{"formula": "GeSiS₄", "sg": "I4̄", "xc": "an optimally tuned hybrid with spin-orbit coupling", "theoretical band gap [eV]": 4.29}
{"formula": "strontium pyrotantalate", "sg": "Cmcm", "case": "start: r²SCAN", "xc": "GW (G₀W₀@r2SCAN)", "theoretical band gap [eV]": 5.07, "measured": "band gap 4.6 eV"}
{"formula": "SrAg₂SnSe₄", "sg": "I222", "xc": "HSE06+D3", "theoretical band gap [eV]": 0.50}
{"formula": "Ba₈Ti₃Nb₄O₂₄", "sg": "P3m1", "xc": "r2SCAN+rVV10", "theoretical band gap [eV]": 2.49}
{"formula": "ZnGa₃ON₃", "sg": "Pmn2₁", "xc": "HSE06 hybrid DFT", "theoretical band gap [eV]": 2.78}
{"formula": "BaSnSb₂", "sg": "P2₁/m", "xc": "r2SCAN+rVV10", "theoretical band gap [eV]": 0.00}
{"formula": "CuNb₈Mo₃O₃₀(O₂)", "sg": "P1", "xc": "r2SCAN meta-GGA", "theoretical band gap [eV]": 0.51}
{"formula": "BaGe₂P₂", "sg": "P4₂mc", "xc": "evGW0", "theoretical band gap [eV]": 1.39}
{"formula": "molybdenum dibromide dioxide", "sg": "Cc", "xc": "HSE06 hybrid DFT", "theoretical band gap [eV]": 2.19}
{"formula": "rock-salt CaTe", "sg": "Fm-3m", "xc": "HSEsol", "theoretical band gap [eV]": 2.18, "measured": "optical gap 4.1 eV"}
{"formula": "In28Ga3AsO48", "sg": "P-1", "xc": "G0W0 with spin-orbit coupling", "theoretical band gap [eV]": 1.42}
{"formula": "Ca₂Pt₇HgP₃", "sg": "I4̄m2", "xc": "r2SCAN meta-GGA", "theoretical band gap [eV]": 0.00}
{"formula": "Sr3(BO3)As", "sg": "P63/mmc", "xc": "HSE06 hybrid DFT", "theoretical band gap [eV]": 2.78}
{"formula": "CsSbTeO₆", "sg": "Imma", "xc": "HSE06 hybrid DFT", "theoretical band gap [eV]": 2.70}
{"formula": "Cu2GaS3", "sg": "Cc", "xc": "r2SCAN+rVV10", "theoretical band gap [eV]": 0.00}
{"formula": "In₂AlN₃", "sg": "I4̄m2", "xc": "HSE06 hybrid DFT", "theoretical band gap [eV]": 1.55}
{"formula": "NaSmO₂", "sg": "R3̄m", "xc": "r2SCAN meta-GGA", "remark": "4f levels left out", "theoretical band gap [eV]": 4.75}
{"formula": "Cd₂Ge₂As₃P", "sg": "C2", "xc": "DD-r2SCANH with spin-orbit coupling", "theoretical band gap [eV]": 0.66}
{"formula": "LiSr4Si4N8F", "sg": "P4nc", "xc": "DD-r2SCANH with spin-orbit coupling", "theoretical band gap [eV]": 4.34}
{"formula": "NaCaMgFeSi₄O₁₂", "sg": "C2", "xc": "r2SCAN+U", "theoretical band gap [eV]": 3.14}
{"formula": "NaGeN", "sg": "P6₃mc", "xc": "HSE06+D3", "theoretical band gap [eV]": 2.76}
{"formula": "strontium orthoarsenate", "sg": "R3̄m", "xc": "HSE06 hybrid DFT", "theoretical band gap [eV]": 6.23}
{"formula": "CsAgTe₂", "sg": "C2/m", "xc": "HSE06 hybrid DFT", "theoretical band gap [eV]": 0.89}
{"formula": "BaCu₂GeTe₄", "sg": "Ama2", "xc": "HSE06 hybrid DFT", "theoretical band gap [eV]": 0.38}